With r2SCAN, we obtain for Sr2CaRuO6 in No. 87 (-2.4% isotropic strain within the (001) plane) a calculated energy gap of 0.00 eV.
Experimentally, YTaN2O (alloy, Pnma) has a band gap of 2.1 eV (diffuse reflectance). Calculations on YTaN2O in No. 154 with PBEsol yield a calculated energy gap of 1.67 eV.
Calculations on Li2Ga2Se3Te in No. 5 with PBEsol+D3(BJ) yield an enthalpy of formation of -0.77 eV per atom.
With r2SCAN, we obtain for Pd9AgBi2 in No. 123 (under 2 GPa pressure) a change in cell volume of -1.299 %.
With r2SCAN, we obtain for Cs6BiSbSe6 in No. 160 a V/N of 42.1 Å^3/atom.
With optB88-vdW, we obtain for W8Pt in No. 139 a calculated energy gap of 0.00 eV.
With LDA, we obtain for CdHf2Mo in No. 123 a V/N of 18.6 Å^3/atom.
Calculations on W3Si4C7 in No. 160 (under 7.5 GPa pressure) with vdW-DF-cx yield a calculated energy gap of 0.00 eV.